According to DFT (r2SCAN), Zr₂Al [I4/mcm, #140] has a calculated band gap of 0.00 eV. In the lab, Zr2Al (phase not stated) shows a band gap of 0 eV (metallic, no gap).
At the hybrid DFT (HSE06) level, Hf₇SiO₁₆ [P1, #1] shows a calculated band gap of 6.10 eV.
According to r2SCANh, La₁₇Bi₆GaO₃₆ [P1, #1] has a calculated band gap of 3.76 eV.
According to hybrid DFT (HSE06), NiGeO₃ [R3̄, #148] has a calculated band gap of 4.76 eV.
According to hybrid DFT (HSE06), 3R-LaCuO₂ has a calculated band gap of 3.87 eV.
At the DFT (r2SCAN) level, Ba₂CuO₂Br [R3̄m, #166] shows a calculated band gap of 2.55 eV.
According to r2SCAN+rVV10, SbBO₃ [C2/c, #15] has a calculated band gap of 3.88 eV.
At the hybrid DFT (HSE06) level, Cs4AuCl3 [Cmmm] shows a calculated band gap of 3.98 eV.
According to r2SCAN+rVV10, TbB [Cmcm] (remark: 4f levels left out) has a calculated band gap of 0.00 eV.
At the hybrid DFT (HSE06) level, Cd₂ZnO₃ [Cmc2₁, #36] shows a calculated band gap of 1.42 eV.
At the DFT (r2SCAN) level, BaMg₄Pd₂ [P4₂/mnm, #136] shows a calculated band gap of 0.00 eV.
According to G0W0 with spin-orbit coupling, Ba₄P₂O [Cmce, #64] has a calculated band gap of 1.85 eV.
According to DD-RSH-CAM with spin-orbit coupling, zinc aluminum sulfide [I4̄, #82] has a calculated band gap of 5.01 eV. When ZnAl2S4 (Fd-3m) is measured, the band gap is 3.5 eV (single crystal, 300 K, optical absorption edge).
According to hybrid DFT (HSE06), Mg₂Mn₃O₈ [P6₃mc, #186] has a calculated band gap of 3.25 eV.
At the hybrid DFT (HSE06) level, BaCaHf2O6 [I4mm] shows a calculated band gap of 5.30 eV.
According to DD-r2SCANH with spin-orbit coupling, Rb₂AgNbSe₄ [Fddd, #70] has a calculated band gap of 3.29 eV.
At the hybrid DFT (HSE06) level, Ag2CdGeSe4 [I-4] shows a calculated band gap of 1.17 eV.
At the hybrid DFT (HSE06) level, trigonal Na₃InCl₆ [P3̄1c, #163] shows a calculated band gap of 5.36 eV.
According to DFT (r2SCAN), Mn₄Co₅Zn [P4/mmm, #123] has a calculated band gap of 0.00 eV.
At the DFT (r2SCAN) level, ZrTa₃C₄ [R3̄m, #166] shows a calculated band gap of 0.00 eV.
At the G0W0 with spin-orbit coupling level, CdZn₂Te₃ [Cc, #9] shows a calculated band gap of 2.00 eV.
According to DFT (r2SCAN), Nb₇Ga₂₄Bi [P4/mmm, #123] has a calculated band gap of 0.00 eV.
At the DFT (r2SCAN) level, Pd₃Se₈ [R3̄, #148] shows a calculated band gap of 0.00 eV.
At the hybrid DFT (HSE06) level, Ag₂BeSiS₄ [I4̄, #82] shows a calculated band gap of 3.39 eV.